At the HSE06 level, the (100) surface of Co<sub>3</sub>B (tricobalt boride) (space group Pnma) (10.2 Å film) shows a total magnetic moment per atom of 1.31 Bohr magnetons per atom.
At the LAK level, a neutral Ag vacancy in Mg6Ag2Ga (space group P-3m1) (36-atom cell, from the pure elements) (remark: doubtful: it includes the strain energy of another functional's geometry) shows a ΔE<sub>f</sub> of 0.71 eV.
At the r2SCAN level, Ni substituting for Cu in Ag2CuAl2 (space group R3m) (1 in 7) shows a N(E) within ~0.4 eV of E<sub>F</sub> of 0.299 states/eV per atom.
According to r2SCAN, a neutral bismuth-on-titanium antisite defect (BiTi) (site 2 of 2) in Ti<sub>4</sub>GeC<sub>2</sub>Bi (space group P-6m2) (32-atom cell) has a N(E) within ~0.4 eV of E<sub>F</sub> of 0.569 states/eV per atom.
At the RS-DDH level, a manganese dopant on a cadmium site (MnCd) (site 2 of 4) in Mg<sub>2</sub>Cd<sub>4</sub>S<sub>5</sub>Se (space group Cm) (1 in 12) shows a calculated largest eigenvalue gap in the neighborhood of the Fermi level of 3.071 eV, a calculated energy separation between the highest filled and lowest empty states of 3.071 eV, a cell spin magnetic moment of 5 μB and a largest on-site spin moment of 4.466 μB.
According to PBEsol, Ta<sub>9</sub>Pd<sub>25</sub>Si<sub>2</sub> (space group C2) (far pair) has a N(E) within ~0.4 eV of E<sub>F</sub> of 0.507 states/eV per atom and an energy change ΔE on forming the pair from isolated defects of 0.908 eV.
According to r2SCAN, a neutral yttrium vacancy (VY) (13-fold site) in Y<sub>5</sub>Ru<sub>4</sub>Ga (space group P4/mmm) (40-atom cell) has an avg. 1NN radial relaxation around the defect (+ outward, − inward) of -0.244 Å and a largest displacement of a host atom of 0.671 Å.
According to PBEsol+DMFT, Co substituting for Pd (site 2 of 4) in Pd9AgSn2 (space group P4/mmm) (1 in 18) has a maximum dynamically screened moment of a d shell in the paramagnetic state of 1.889 μB and a maximum equal-time d-shell moment of 1.977 μB.
At the r2SCAN level, a neutral gold vacancy (VAu) (site 2 of 3) in Au<sub>5</sub>Ag (space group P4/mmm) (24-atom cell, Ag-rich) shows a ΔE<sub>f</sub> of 0.42 eV.
At the HSE06 level, Sc3Ni2Ga (space group P4/mmm) shows a calculated band gap of 0.00 eV.
According to r2SCAN, a nickel dopant on an iridium site (NiIr) (4-fold site) in La<sub>2</sub>AgIr<sub>3</sub>Ge<sub>4</sub> (space group C222) (1 in 9) has a N(E) within ~0.4 eV of E<sub>F</sub> of 0.562 states/eV per atom.
According to HSE06, a neutral chlorine vacancy (VCl) in CuIn<sub>2</sub>Se<sub>3</sub>Cl (space group P1) (35-atom cell, from the pure elements) (remark: doubtful: it includes the strain energy of another functional's geometry) has a ΔE<sub>f</sub> of 3.12 eV.
According to r2SCAN, a neutral carbon interstitial (C<sub>i</sub>) in Y<sub>4</sub>PdS<sub>2</sub> (space group Cmcm) (28-atom cell, from the pure elements) has a ΔE<sub>f</sub> of -0.11 eV.
At the HSE06 level, the (10-10) Zr<sub>2</sub>Pd<sub>4</sub>ZnAl surface (space group P-3m1) (7.4 Å film) shows a work function of 3.83 eV.
At the PBEsol level, a sulfur dopant on a fluorine site (SF) in Na<sub>2</sub>TiF<sub>6</sub> (disodium hexafluorotitanate) (space group P-31m) (1 in 18) shows a cell spin magnetic moment of 1 μB and a largest on-site spin moment of 0.630 μB.
According to r2SCAN, Ca<sub>6</sub>InO<sub>8</sub> (space group Fm-3m) has a N(E) within ~0.4 eV of E<sub>F</sub> of 0.612 states/eV per atom.
At the vdW-DF2 level, a cobalt dopant on a gallium site (CoGa) in TlSe-type InGaTe<sub>2</sub> (1 in 8) (remark: doubtful: the moment doesn't fit the electron count, so bands are partly filled on this k-mesh) shows a cell spin magnetic moment of 2.888 μB and a largest on-site spin moment of 1.993 μB.
At the r2SCAN level, a ruthenium dopant on a nickel site (RuNi) in rhombohedral LaNiO<sub>3</sub> (12.5% Ru) shows a cell parameter a of 5.512 Å, a c of 13.18 Å, an average nearest-neighbor distance at the 6-coordinate dopant site of 1.940 Å and an atomic volume change ΔΩ/Ω<sub>0</sub> of 2.658 %.
As measured, In2Te3 (F-43m) has a volume of 35.18 Å³/atom (diffraction). At the PET-MAD-S 1.6 (machine-learned potential) level, In<sub>2</sub>Te<sub>3</sub> (indium sesquitelluride) (space group R-3c) shows a volume per atom of 32.5 Å³ per atom.
According to HSE06+D3, a 2D sheet of HfSn<sub>2</sub>S<sub>3</sub>Se<sub>3</sub> (space group R3) (1 layer) (remark: doubtful) has an IP of 6.63 eV.
At the r2SCAN+D3(BJ)-ATM+SOC level, a neutral silicon vacancy (VSi) (site 2 of 6) in Si<sub>8</sub>CGe<sub>7</sub> (space group Pmm2) (32-atom cell, from the pure elements) (remark: doubtful: it includes the strain energy of another functional's geometry) shows a ΔE<sub>f</sub> of 2.55 eV.
At the HSE06 level, As substituting for Hg in β-HgS (space group F-43m) (1 in 27) (remark: doubtful: it includes the strain energy of another functional's geometry) shows a substitution energy of 1.62 eV.
At the PBEsol level, a neutral magnesium vacancy (VMg) (next to 3 Ga and 6 Mg) in BaMg<sub>3</sub>Ga<sub>2</sub> (space group P-1) (36-atom cell) shows a N(E) within ~0.4 eV of E<sub>F</sub> of 0.531 states/eV per atom.
According to PET-OMat-S (machine-learned potential), Fe<sub>2</sub>Co<sub>3</sub>Ge (space group P-3m1) has a bulk modulus K of 168 GPa.
At the HISS level, the (100) surface of AuSn5Sb4 (space group I4/mmm) (8.5 Å film) shows a work function of 4.94 eV.
According to r2SCAN+D3(BJ)+SOC, MgTiIrGa (space group F-43m) (remark: doubtful: it includes the strain energy of another functional's geometry) has a formation energy of -0.66 eV atom⁻¹.
At the B3LYP level, GaAl4As2Sb3 (space group P1) shows a calculated largest eigenvalue gap in the neighborhood of the Fermi level of 1.758 eV and a calculated energy separation between the highest filled and lowest empty states of 1.758 eV.
According to TASK, a 2D sheet of ScTe<sub>3</sub> (space group Cmcm) (1 layer) (remark: doubtful) has a work function of 4.51 eV.
At the PET-MAD-S 1.6 (machine-learned potential) level, a neutral potassium vacancy (VK) in K<sub>2</sub>HfPoO<sub>6</sub> (space group Fm-3m) (30-atom cell, from the pure elements) shows a ΔE<sub>f</sub> of 5.06 eV.
Measurements on undoped Pb3O4 (P42/mbc) find a band gap of 2.1 eV (diffuse reflectance spectroscopy). According to HISS, a bromine dopant on a lead site (BrPb) (site 2 of 2) in Pb<sub>3</sub>O<sub>4</sub> (trilead tetraoxide) (space group Pbam) (1 in 12) has a calculated largest eigenvalue gap in the neighborhood of the Fermi level of 0.879 eV, a calculated energy separation between the highest filled and lowest empty states of 0.761 eV, a cell spin magnetic moment of 1 μB and a largest on-site spin moment of 0.208 μB.
According to PBEsol, the (10-10) surface of MgY3N (space group R-3c) (7.9 Å film) has a calculated band gap of 0.00 eV.
According to LDA, a zinc dopant on a palladium site (ZnPd) (12-fold site) in Pd<sub>5</sub>InGe (space group P4/mmm) (1 in 20) (remark: doubtful: it includes the strain energy of another functional's geometry) has a substitution energy of -0.27 eV.